rhombohedral In5 N7 Y2 in #166; WC (remark: doubtful); hole mass (harmonic mean over directions) 0.424 m_e
tetragonal barium hydride iodide in #129, +3.38% shear strain between [100] and [001]; GGA-PBE; mean electronic relative permittivity 4.857; long-wavelength refractive index (mean over directions) 2.204
iridium; PW91; volume 14.5 Å³ per atom [expt.: volume 14.15 Å³/atom (diffraction)]
trigonal ordered Cd₂MnS₁.₅Se₁.₅ in #156; revTPSS; hole mass (harmonic mean over directions) 0.361 m_e; largest spin moment on one atom 4.418 μB